[PBEsol] Fe2Ni3Cu [P4/mmm], -0.75% biaxial strain in the (110) plane: a = 2.484 Å, lattice constant c = 10.42 Å, ρ_calc = 9.072 g cm⁻³, mean nearest-neighbour (NN) spacing = 2.450 Å, distance from nickel to the closest atom in its first coordination shell = 2.439 Å, largest Ni–ligand distance in the first coordination shell = 2.499 Å
[r2SCAN] Ag2CoSiTe4 [I-42m], +1.6% biaxial strain in the (001) plane: a = 6.131 Å, lattice constant c = 12.59 Å, ρ_calc = 5.705 g cm⁻³, mean nearest-neighbour (NN) spacing = 2.624 Å, distance from silicon to the closest atom in its first coordination shell = 2.566 Å, largest Si–ligand distance in the first coordination shell = 2.566 Å
[PBEsol] Ag₂ZnSnSTe₃ [Cm]: a = 8.453 Å, unit-cell parameter b = 8.668 Å, lattice constant c = 7.537 Å, ρ_calc = 5.896 g cm⁻³, mean nearest-neighbour (NN) spacing = 2.516 Å, lattice parameter β (conventional cell) = 123.8 °
[r2SCAN] VCo₃ [Pm3̄m]: a = 3.477 Å, ρ_calc = 8.996 g cm⁻³, mean nearest-neighbour (NN) spacing = 2.459 Å [experiment: a = 3.564 Å (polycrystal, X-ray diffraction)]
[r2SCAN] La₂CrAlO₆ [P4/mmm] (remark: not the ground state): a = 5.409 Å, lattice constant c = 3.845 Å, ρ_calc = 6.682 g cm⁻³, mean nearest-neighbour (NN) spacing = 2.055 Å
[HSE06+D3] HfSn₂SSe₅ [P3m1], uniaxial strain ∥ [11̄00]: -0.75%: a = 3.746 Å, lattice constant c = 18.99 Å, ρ_calc = 6.037 g cm⁻³, mean nearest-neighbour (NN) spacing = 2.647 Å, distance from selenium to the closest atom in its first coordination shell = 2.671 Å, largest Se–ligand distance in the first coordination shell = 2.687 Å
[r2SCAN] HfMoSn₂S₈ [C2/m], ε_biax = +0.8% in the (001) plane: a = 12.71 Å, unit-cell parameter b = 7.474 Å, lattice constant c = 7.079 Å, ρ_calc = 4.558 g cm⁻³, mean nearest-neighbour (NN) spacing = 2.488 Å, distance from hafnium to the closest atom in its first coordination shell = 2.544 Å
[r2SCAN] Sc₇Ni₂Te₂ [Imm2], uniaxial strain ∥ [100]: +3%: a = 3.781 Å, unit-cell parameter b = 14.23 Å, lattice constant c = 8.899 Å, ρ_calc = 4.766 g cm⁻³, mean nearest-neighbour (NN) spacing = 2.729 Å, distance from nickel to the closest atom in its first coordination shell = 2.601 Å
[r²SCAN+D3(BJ)] SbGaSe₂Te [R3m], pressure: 8 GPa: a = 3.813 Å, lattice constant c = 53.71 Å, ρ_calc = 7.028 g cm⁻³, mean nearest-neighbour (NN) spacing = 2.704 Å
[r²SCAN+D3(BJ)] C₁₀H₁₂Cl₂CuN₄O₂ [P1̄]: a = 3.752 Å, unit-cell parameter b = 7.320 Å, lattice constant c = 11.38 Å, ρ_calc = 1.903 g cm⁻³, mean nearest-neighbour (NN) spacing = 1.253 Å [experiment: a = 3.784, b = 7.42, c = 11.566 Å (single crystal, 123 K, single-crystal X-ray diffraction, on the paper's own axes)]
[r2SCAN] Hf₃Ti₂In₃ [Immm]: a = 4.163 Å, unit-cell parameter b = 4.311 Å, lattice constant c = 18.18 Å, ρ_calc = 9.931 g cm⁻³, mean nearest-neighbour (NN) spacing = 2.972 Å
[HSE06+D3] CCl₃F₃Ge [C2/m]: a = 12.13 Å, unit-cell parameter b = 9.451 Å, lattice constant c = 6.401 Å, ρ_calc = 2.246 g cm⁻³, mean nearest-neighbour (NN) spacing = 1.712 Å, lattice parameter β (conventional cell) = 91.96 °
[r2SCAN] CdRuNi2C [P4/mmm]: a = 3.888 Å, lattice constant c = 3.970 Å, ρ_calc = 9.487 g cm⁻³, mean nearest-neighbour (NN) spacing = 2.113 Å, distance from cadmium to the closest atom in its first coordination shell = 2.749 Å, largest Cd–ligand distance in the first coordination shell = 2.778 Å
[r2SCAN] Ti₂Co₂Al [Immm]: a = 4.052 Å, unit-cell parameter b = 4.998 Å, lattice constant c = 6.715 Å, ρ_calc = 5.876 g cm⁻³, mean nearest-neighbour (NN) spacing = 2.368 Å
[r2SCAN] UCo₄Sn [F4̄3m], uniaxial strain ∥ [111]: +1%: a = 6.896 Å, ρ_calc = 12.00 g cm⁻³, mean nearest-neighbour (NN) spacing = 2.546 Å, distance from cobalt to the closest atom in its first coordination shell = 2.390 Å, largest Co–ligand distance in the first coordination shell = 2.488 Å, mean transverse normal strain = -0.330 %
[r2SCAN] Hg₃Zn₃SSe₅ [P3m1], ε_biax = +1.2% in the (0001) plane: a = 4.188 Å, lattice constant c = 20.47 Å, ρ_calc = 6.541 g cm⁻³, mean nearest-neighbour (NN) spacing = 2.520 Å, distance from zinc to the closest atom in its first coordination shell = 2.457 Å, largest Zn–ligand distance in the first coordination shell = 2.530 Å
[PBEsol] Rh2Ni3 [Immm]: a = 2.601 Å, unit-cell parameter b = 3.510 Å, lattice constant c = 12.81 Å, ρ_calc = 10.84 g cm⁻³, mean nearest-neighbour (NN) spacing = 2.519 Å
[r2SCAN] Ni₃Al₅ [C2/m], ε_biax = +1.5% in the (001) plane: a = 10.68 Å, unit-cell parameter b = 2.850 Å, lattice constant c = 8.709 Å, ρ_calc = 4.907 g cm⁻³, mean nearest-neighbour (NN) spacing = 2.470 Å, distance from nickel to the closest atom in its first coordination shell = 2.465 Å
[r2SCAN] Mg₈Pd₂Ag₄SnSi [C2/m], pressure: 3 GPa: a = 15.42 Å, unit-cell parameter b = 4.556 Å, lattice constant c = 7.958 Å, ρ_calc = 5.932 g cm⁻³, mean nearest-neighbour (NN) spacing = 2.733 Å, distance from silicon to the closest atom in its first coordination shell = 2.766 Å
[r²SCAN+rVV10] TiSn₂PtS₈ [Cm], pressure: 2 GPa: a = 22.72 Å, unit-cell parameter b = 3.557 Å, lattice constant c = 6.199 Å, ρ_calc = 5.070 g cm⁻³, mean nearest-neighbour (NN) spacing = 2.440 Å, distance from platinum to the closest atom in its first coordination shell = 2.389 Å
[r2SCAN] HfZr₂CoNi₂Al₃ [Amm2], ε_biax = +1% in the (001) plane: a = 3.547 Å, unit-cell parameter b = 11.87 Å, lattice constant c = 6.753 Å, ρ_calc = 7.220 g cm⁻³, mean nearest-neighbour (NN) spacing = 2.562 Å, distance from aluminum to the closest atom in its first coordination shell = 2.439 Å
[HSE06+D3] C₃₈H₅₂N₂S₂ [P1̄]: a = 5.890 Å, unit-cell parameter b = 11.56 Å, lattice constant c = 12.16 Å, ρ_calc = 1.229 g cm⁻³, mean nearest-neighbour (NN) spacing = 1.134 Å [experiment: a = 6.073 Å (single crystal, 100 K, single-crystal X-ray diffraction, on the paper's own axes)]
[PBEsol] ReAu₃Cu [C2/c], ε_biax = -2% in the (100) plane: a = 4.811 Å, unit-cell parameter b = 13.77 Å, lattice constant c = 4.672 Å, ρ_calc = 18.31 g cm⁻³, mean nearest-neighbour (NN) spacing = 2.688 Å, distance from copper to the closest atom in its first coordination shell = 2.667 Å
[r2SCAN] Mo₄Cr [I4/m]: a = 6.929 Å, lattice constant c = 3.101 Å, ρ_calc = 9.721 g cm⁻³, mean nearest-neighbour (NN) spacing = 2.661 Å
[rev-vdW-DF2] VZrS2Se2 [P-3m1], at 1 GPa: a = 3.508 Å, lattice constant c = 11.58 Å, ρ_calc = 4.901 g cm⁻³, mean nearest-neighbour (NN) spacing = 2.528 Å, distance from zirconium to the closest atom in its first coordination shell = 2.539 Å, largest Zr–ligand distance in the first coordination shell = 2.539 Å
[r2SCAN] Ca₂HfS₂Se₂ [I4/mmm]: a = 4.855 Å, lattice constant c = 15.13 Å, ρ_calc = 4.477 g cm⁻³, mean nearest-neighbour (NN) spacing = 2.608 Å
[HSE06] wurtzite-stannite Cu2HgGeS4 [Pmn21], at 8 GPa: a = 7.518 Å, unit-cell parameter b = 6.349 Å, lattice constant c = 6.176 Å, ρ_calc = 5.955 g cm⁻³, mean nearest-neighbour (NN) spacing = 2.237 Å, distance from germanium to the closest atom in its first coordination shell = 2.189 Å [experiment: Cu2HgGeS4 (Pmn21): a = 7.688, b = 6.556, c = 6.314 Å (X-ray powder diffraction, on the paper's own axes); Cu2HgGeS4 (high-temperature orthorhombic, Pmn21) at ambient pressure: density = 5.5185 g/cm³ (calculated from X-ray cell)]
[r2SCAN] InGa₃Sb₂As₂ [P3m1], uniaxial strain ∥ [11̄00]: +1.2%: a = 4.270 Å, lattice constant c = 14.03 Å, ρ_calc = 5.420 g cm⁻³, mean nearest-neighbour (NN) spacing = 2.574 Å, distance from antimony to the closest atom in its first coordination shell = 2.620 Å, largest Sb–ligand distance in the first coordination shell = 2.738 Å
[r²SCAN+rVV10] alpha-SnSe, uniaxial strain ∥ [001]: +1.5%: a = 11.55 Å, unit-cell parameter b = 4.107 Å, lattice constant c = 4.641 Å, ρ_calc = 5.962 g cm⁻³, mean nearest-neighbour (NN) spacing = 2.760 Å, distance from selenium to the closest atom in its first coordination shell = 2.760 Å [experiment: SnSe (Pnma): a = 11.515, b = 4.159, c = 4.451 Å (on the paper's own axes); unstrained SnSe (Pnma): density = 6.13 g/cm³]
[PBEsol] Sc₅CoGa₄ [P4/mmm], ε_biax = -2% in the (001) plane: a = 3.138 Å, lattice constant c = 17.57 Å, ρ_calc = 5.402 g cm⁻³, mean nearest-neighbour (NN) spacing = 2.810 Å, distance from gallium to the closest atom in its first coordination shell = 2.862 Å, largest Ga–ligand distance in the first coordination shell = 3.654 Å
[r2SCAN] AgCuPS₄ [I4̄], ε_biax = -0.75% in the (001) plane: a = 5.876 Å, lattice constant c = 8.705 Å, ρ_calc = 3.653 g cm⁻³, mean nearest-neighbour (NN) spacing = 2.143 Å, distance from phosphorus to the closest atom in its first coordination shell = 2.045 Å, largest P–ligand distance in the first coordination shell = 2.045 Å
[r2SCAN] Hf₃Pd₂Al₃ [P6̄2m], uniaxial strain ∥ [11̄00]: -2%: a = 7.025 Å, lattice constant c = 3.367 Å, ρ_calc = 9.461 g cm⁻³, mean nearest-neighbour (NN) spacing = 2.737 Å, distance from hafnium to the closest atom in its first coordination shell = 2.720 Å, largest Hf–ligand distance in the first coordination shell = 3.367 Å